{"compound": "Ti5Pt4NiGe5", "space_group": "Cm", "system": "neutral antisite nickel on the germanium sublattice (Ni_Ge) (site 1 of 5), 45-atom simulation cell, with respect to the elemental phases", "method": "r²SCAN+rVV10", "E_form [eV]": 3.46}
{"compound": "YPt2B", "space_group": "P3212", "system": "palladium incorporated on the platinum sublattice (Pd_Pt), 1-in-18 replacement", "method": "PBEsol", "substitution energy E_sub [eV]": 0.46}
{"compound": "CuPt-ordered InP0.5As0.5(11-20) slab", "system": "8.5 Å thick film", "method": "HSE06@PBE", "calculated electronic band gap [eV]": 1.60}
{"compound": "Rb2KRhCl6(10-10) slab", "space_group": "P-3m1", "system": "12.1 Å thick film", "method": "mTASK", "ionisation energy [eV]": 5.34}
{"compound": "chalcopyrite AgAlTe2", "system": "rhenium incorporated on the silver sublattice (Re_Ag), 1-in-8 replacement", "method": "r2SCAN", "net μ_spin per cell [Bohr magnetons]": 2, "maximum local spin moment [Bohr magnetons]": 1.222}
{"compound": "PrRh2Si2(100) slab", "space_group": "I4/mmm", "system": "6.1 Å thick film", "measured": "bulk PrRh2Si2 (I4/mmm): band gap 0 eV (a metal, no gap)", "method": "PBEsol+U+SOC", "calculated electronic band gap [eV]": 0.00}
{"compound": "Li3SbNi2O6", "space_group": "C2/m", "system": "neutral lithium self-interstitial (Li_i), calculated in a cell of 36 atoms", "method": "r2SCAN", "maximum host-atom displacement [Å]": 1.725}
{"compound": "Hf4VS8Se2", "space_group": "Cm", "method": "HSE06+D3(BJ)", "net magnetic moment μ [μB per atom]": 0.07}
{"compound": "SrIrCuZn", "space_group": "R3m", "method": "r2SCAN", "DOS within ~0.2 eV of E_F [states/eV per atom]": 0.425, "mean carrier speed at the Fermi energy [10⁵ m/s]": 5.043}
{"compound": "Ra2TeH2", "system": "film, in (101) orientation,, ~8 Å thick, indexed on the ordered crystal's axes, outermost H replaced by I", "method": "r2SCAN", "ionisation energy [eV]": 4.26}
{"compound": "Ti4Nb4Rh", "space_group": "I4/mmm", "system": "(100) surface, 9.6 Å film", "method": "PBEsol", "E_surf [J/m²]": 2.17}
{"compound": "L12 Fe3Ge", "system": "scandium incorporated on the iron sublattice (Sc_Fe), 1-in-24 replacement", "method": "MACE-MPA-0 (machine-learned potential)", "substitution energy E_sub [eV]": -0.25}
{"compound": "Mn2Co8AlIn5", "space_group": "P2/m", "method": "PBEsol", "DOS within ~0.4 eV of E_F [states/eV per atom]": 0.815, "spin polarization around the Fermi energy [%]": 10.15, "maximum local spin moment [Bohr magnetons]": 3.213, "enthalpy of mixing ΔH_mix from the R-3m end members MnCo4In3 and MnCo4Al3 [meV atom⁻¹]": 25.34}
{"compound": "D022 TaAl3", "space_group": "I4/mmm", "system": "Re substituting for Ta, 1 in 9", "method": "OFR2", "remark": "doubtful: it includes the strain energy of another functional's geometry", "substitution energy E_sub [eV]": 0.89}
{"compound": "Ti4MoWCr6", "space_group": "I4/mmm", "method": "r2SCAN", "remark": "doubtful: a missing or small moment may come from starting with too little spin, or none", "V/N [Å³ per atom]": 13.7}
{"compound": "Cd2ZnHg5S2Te6", "space_group": "Cm", "method": "SevenNet-0 (machine-learned potential)", "bulk modulus K [GPa]": 34}
{"compound": "CaNiO3", "space_group": "I4/mcm", "method": "HSE06", "DOS within ~0.2 eV of E_F [states/eV per atom]": 0.179, "maximum local spin moment [Bohr magnetons]": 0.802}
{"compound": "hexagonal InGaO3", "system": "rhenium incorporated on the gallium sublattice (Re_Ga), 25% Re-doped", "method": "HSE06", "remark": "doubtful: the moment doesn't fit the electron count, so bands are partly filled on this k-mesh", "net μ_spin per cell [Bohr magnetons]": 0.625, "maximum local spin moment [Bohr magnetons]": 0.460}
{"compound": "WMo2VSe8", "space_group": "P3m1", "method": "r2SCAN", "DOS within ~0.4 eV of E_F [states/eV per atom]": 0.110, "spin polarization around the Fermi energy [%]": -21.28, "maximum local spin moment [Bohr magnetons]": 1.087}
{"compound": "Ga8Te5Se2S", "space_group": "Pm", "method": "r²SCAN+D3(BJ)", "ΔH_f [eV per atom]": -0.50}
{"compound": "delafossite PdCoO2", "space_group": "R-3m", "system": "rhodium incorporated on the palladium sublattice (Rh_Pd), 1-in-7 replacement", "method": "LDA", "DOS within ~0.4 eV of E_F [states/eV per atom]": 0.427}
{"compound": "V9Ir", "space_group": "C2/m", "method": "PBEsol", "lattice parameter a [Å]": 12.51, "b [Å]": 4.207, "lattice parameter c [Å]": 5.123, "D_calc [g/cm3]": 8.346, "average nearest-neighbor distance [Å]": 2.518, "cell angle beta (conventional cell) [deg]": 106.2}
{"compound": "A15 Ta", "method": "HSE12s", "remark": "doubtful: the average over energy may be far from the value at the Fermi level itself, and can even change the other way", "DOS within ~0.4 eV of E_F [states/eV per atom]": 0.664}
{"compound": "LaTaGe(100) slab", "space_group": "P4/nmm", "system": "4.0 Å thick film", "method": "PBEsol", "DOS within ~0.2 eV of E_F [states/eV per atom]": 0.983}